Simulation summary

CaPbHfZrO₆ (Cm, #8) by HSE -> calculated Eg 4.4 eV
InGaBAlP₄ (Pm, #6), ε = -3.6% along [001], all other strain components zero by r²SCAN -> softest optical mode frequency at q = 0 (negative if unstable) 63.98 cm-1
Al₃PAs₂ (P3m1, #156), (0001) in-plane biaxial strain of +1.6% by PET-OMat-S+D3(BJ) (machine-learned potential) -> E(ε) − E(0) 5.757 meV atom⁻¹, mean in-plane stress (negative in compression) 2.581 GPa
epsilon-NiIn (P6/mmm, #191) by r²SCAN -> softest optical mode frequency at q = 0 (negative if unstable) 76.53 cm-1, ρph(300 K) in the ab plane 25.07 μΩ·cm, phonon resistivity ρph parallel to c at T = 300 K 3.488 μΩ·cm, λe-ph 0.183, 300 K electron mean free path 17.00 nm
MgZr₃P (Pm-3m, #221) by MS-PBEl -> enthalpy of formation -0.4 eV atom⁻¹
inverse perovskite Sr₃NSb, (001) in-plane biaxial strain of -2% by HSE -> calculated direct band gap 0.808 eV; vs measured: Sr3NSb (Pm-3m): optical gap = 1.15 eV (at an unstated temperature, by diffuse reflectance, on a powder)
CoPtNi (Imm2, #44) by PET-OMat-S (machine-learned potential) -> volume 13 A^3/atom
LiBeP (P-6m2, #187) by GGA-PBEsol -> electronic density of states near the Fermi level (within about 0.2 eV) 0.181 states/eV per atom, average electron speed at the Fermi level 12.09 10⁵ m/s
Cd₄Se₃Te (Cm, #8) by Stillinger-Weber (force field) -> softest optical mode frequency at q = 0 (negative if unstable) 65.33 cm-1
BaHfV₂O₈ (P-3m1, #164) by HISS+SOC -> volume 16 A^3/atom
Ga₂AlBAs₄ (R3m, #160) by GGA-PBEsol (remark: without LO-TO splitting) -> top zone-centre optical mode 631 cm-1
YRhC₂ (Amm2, #38), uniaxial [010] strain of -1% by GGA-PBEsol -> volume 13 A^3/atom
CaLaCoGa (F-43m, #216) by HSE (remark: not the ground state) -> softest optical mode frequency at q = 0 (negative if unstable) 86.34 cm-1
BiSeBr (bismuth selenide bromide) (P2₁/m, #11) by PBEsol+D3(BJ) -> calculated direct band gap 1.158 eV; vs measured: BiSeBr (Pnma): smallest direct gap = 1.54 eV (film, room-temperature photoluminescence peak)
Y₂CuZn (P4/mmm, #123) by MACE-MPA-0 (machine-learned potential) -> softest optical mode frequency at q = 0 (negative if unstable) 87.73 cm-1
YCo₂SiP (I4mm, #107) by mBEEF -> volume 14 A^3/atom
LiCoO₂ (lithium cobalt dioxide) (Pmmn, #59) by GGA-PBEsol -> crystallographic density Dx 5.101 g cm⁻³, average nearest-neighbor distance ⟨dNN⟩ 1.904 Å, length of lattice vector a 2.823 Å, b lattice parameter 3.819 Å, lattice parameter c 5.910 Å, average distance from the Co site to its 4 nearest neighbors 1.898 Å; vs measured: LiCoO2 (layered rhombohedral, R-3m): density = 5.05 g/cm³
Ge₂As₂Te₅ (P-3m1, #164), (10-10) in-plane biaxial strain of -2.4% by r2SCAN+rVV10 (remark: without LO-TO splitting) -> top zone-centre optical mode 196 cm-1
Sr4SnSe5 (R-3m) by PET-MAD-S 1.6 (machine-learned potential) -> elastic constant C44 37.67 GPa, Hill-averaged Poisson ratio 0.232, longitudinal wave velocity of the polycrystalline aggregate 4.240 km/s, polycrystalline shear wave velocity 2.505 km/s, Debye temperature ΘD from the average sound velocity 265.1 K
Ta2VRu3Co3Pt3 (P-1) by r²SCAN -> electronic density of states near the Fermi level (within about 0.4 eV) 0.679 states/eV per atom, frequency of the highest optical mode at Γ in the computed cell 261.5 cm-1, alloy formation enthalpy from the Pmmm parent compounds VRuCoPt and TaRuCoPt 11.10 meV atom⁻¹
GaAlB₂N₄ (Pm, #6) by PET-OMat-S (machine-learned potential) -> enthalpy of formation -0.9 eV atom⁻¹
KAgZn₃S₂O₂ (Cm, #8) by LDA -> effective mass of electrons 0.19 m0
AgIn₂ (Fm-3m, #225) by r²SCAN -> volume 24 A^3/atom; vs measured: AgIn2 (I4/mcm): volume = 22.17 Å³/atom (diffraction)
RbCsSc₂Se₄ (P-6m2, #187), cell parameters taken from RbCsSc₂S₄ by G0W0+BSE -> binding energy of the first direct exciton 0.366 eV, lowest optically allowed excitonic transition energy 3.007 eV, BSE refractive index at 589 nm 2.791